Calculated properties

| Crystal | Symmetry | System | experiment | Functional | Calculated energy gap [eV] |
|---|---|---|---|---|---|
| tetragonal Pt2NiZn | I4/mmm, tetragonal | spins ferromagnetic | - | HISS | 0.00 |
| B8 AlP | - | -0.75% biaxial strain in the (11-20) plane | unstrained AlP (F-43m): band gap = 2.45 eV (300 K, indirect absorption edge) | hybrid DFT (HSE06) | 0.00 |
| tetragonal NpSi3 | P4/mmm, tetragonal | +2.4% biaxial strain in the (001) plane, other dimensions held | - | DFT (r2SCAN) | 0.00 |
| rhombohedral PbZrO3 | R-3, rhombohedral | - | - | GW (G₀W₀@r²SCAN) | 4.26 |
| rhombohedral NbCo3NiAg | R3m, rhombohedral | at 2 GPa | - | DFT (r2SCAN) | 0.00 |
| trigonal AlPGeS | P3m1, trigonal | - | - | rev-vdW-DF2 | 0.81 |
| monoclinic C24H14N2O2Te2 | P21/c, monoclinic | - | - | HSEsol | 1.57 |
| MgCdTe2 | P-3m1 | - | - | DFT (r2SCAN) | 0.00 |
| hexagonal Mo4GaGeC2 | P-6m2, hexagonal | -3% uniaxial strain along [0001] | - | DFT (LDA) | 0.00 |
| orthorhombic In2Al2NAs3 | Amm2, orthorhombic | +4.5% shear strain between [100] and [001] | - | hybrid DFT (HSE06) | 0.00 |
| cubic BN | - | - | band gap = 6.0 eV (cubic) | PBE0 | 6.61 |
| Se | R-3m | - | Se (phase not stated): band gap = 1.86 eV (single crystal, indirect) | vdW-DF3-opt1 | 0.00 |
| monoclinic C8H18N2O4 | C2/m, monoclinic | at 3 GPa | - | HSE06+D3(BJ) | 6.69 |
| As2SSe2 | C2/m | at 1 GPa | As2SSe2 (amorphous) at ambient pressure: optical gap = 1.62 eV (298 K, photon energy where absorption coefficient is about 8 cm-1, optical transmission) | MN12-SX | 1.29 |
| monoclinic InGaAlTe3 | Cm, monoclinic | +2.4% biaxial strain in the (001) plane, other dimensions held | - | HSE06+D3 | 1.74 |
| orthorhombic Ba3GaAlSn2 | Imm2, orthorhombic | - | - | hybrid DFT (HSE06) | 0.00 |
| CsGeTaS5 | P-1 | +2.4% biaxial strain in the (001) plane | unstrained CsGeTaS5 (triclinic): band gap = 1.99 eV | hybrid DFT (HSE06) | 2.01 |
| rhombohedral Sn3Te4 | R-3m, rhombohedral | +1.5% biaxial strain in the (0001) plane | - | hybrid DFT (HSE06) | 0.00 |
| hexagonal Na4SrCO | P-6m2, hexagonal | - | - | DFT (r2SCAN) | 0.00 |
| BaFePtO6 | P-31c | no spin | - | WC | 0.00 |
| trigonal Y2Se3 | P-3m1, trigonal | - | - | AM05 | 1.06 |
| tetragonal LuIrSi3 | I4mm, tetragonal | - | - | optB88-vdW | 0.00 |
| tetragonal Ba3Bi2Se7 | I4/mmm, tetragonal | - | - | mBEEF | 0.00 |
| Cu2NbVO6 | R3 | -1.5% uniaxial strain along [0001] | - | r²SCAN0 | 2.35 |